Lattice constant a: calculated and measured

UCoAs2 (P4/nmm). Experiment gives 3.962 Å (diffraction). Calculations give 3.913 Å with DFT (PBEsol).

perovskite KNiF3 (Pm-3m). In the lab it is 4.001 Å (cubic perovskite, 78 K). Calculations give 4.028 Å with PBE0, 3.976 Å with DFT (PBEsol), 4.06 Å with DFT (PBE), 3.996 Å with r2SCAN meta-GGA and 3.903 Å with DFT-LDA.

KZnAs (P63/mmc). In the lab it is 4.23 Å (diffraction). Calculations give 4.239 Å with HSE06 hybrid DFT and 4.197 Å with DFT (PBEsol).

Yb2SnGe2 (P4/mbm). Measurements give 7.403 Å (single crystal, single-crystal XRD). Calculations give 7.349 Å with r2SCAN meta-GGA.

CeOCl (P4/nmm). Measurements give 4.08 Å (PbFCl type), 4.087 Å (diffraction) and 4.079 Å. Calculations give 4.076 Å with DFT (PBE).

Ce15B8N25 (R-3c). Experiment gives 14.5 Å (diffraction). Calculations give 13.86 Å with DFT-LDA, 14.2 Å with HSE06 hybrid DFT, 14.23 Å with r2SCANh, 14.32 Å with PBE0 and 14.23 Å with r2SCAN meta-GGA.

LaAuSb2 (P4/nmm). Measurements give 4.434 Å (tetragonal ZrCuSi2 type, powder XRD). Calculations give 4.421 Å with AM05, 4.417 Å with PBE0, 4.495 Å with DFT (PBE), 4.421 Å with DFT (PBEsol) and 4.394 Å with DFT-LDA.

RhTe6Br3 (R-3c). Measurements give 14.619 Å (single crystal, 293 K, single-crystal X-ray diffraction). Calculations give 14.78 Å with r2SCAN+D3(BJ).

Al8C3N4 (R-3m). Measurements give 3.211 Å (diffraction). Calculations give 3.213 Å with r2SCAN meta-GGA and 3.216 Å with DFT (PBEsol).

Cs2NaAlF6 (Fm-3m). In the lab it is 8.628 Å (cubic elpasolite, high-pressure form). Calculations give 8.379 Å with DFT-LDA and 8.598 Å with r2SCAN meta-GGA.

AgZn2GaSe4 (I-42m). Experiment gives 5.724 Å (polycrystal, powder X-ray diffraction). Calculations give 5.824 Å with r2SCAN meta-GGA and 5.852 Å with HSE06 hybrid DFT.

Ta2V3Ge (P63/mmc). Experiment gives 5.048 Å (C14 Laves, approximate composition). Calculations give 4.995 Å with DFT (PBE).

KAs4O6Cl (P6/mmm). In the lab it is 5.252 Å (diffraction). Calculations give 5.257 Å with r2SCAN meta-GGA, 5.338 Å with DFT (PBE) and 5.26 Å with HSE06 hybrid DFT.

KCd4P3 (R-3m). Experiment gives 4.353 Å (200 K, diffraction). Calculations give 4.367 Å with r2SCAN meta-GGA and 4.328 Å with DFT (PBEsol).

Sc2Co (I4/mcm). In the lab it is 6.375 Å (CuAl2 type) and 6.374 Å (CuAl2 type). Calculations give 6.214 Å with DFT (PBEsol), 6.385 Å with HSE06 hybrid DFT, 6.277 Å with r2SCAN meta-GGA, 6.299 Å with DFT (PBE) and 6.119 Å with DFT-LDA.

Eu2PdSi3 (P6/mmm). Measurements give 8.319 Å (diffraction). Calculations give 8.352 Å with PBE+U.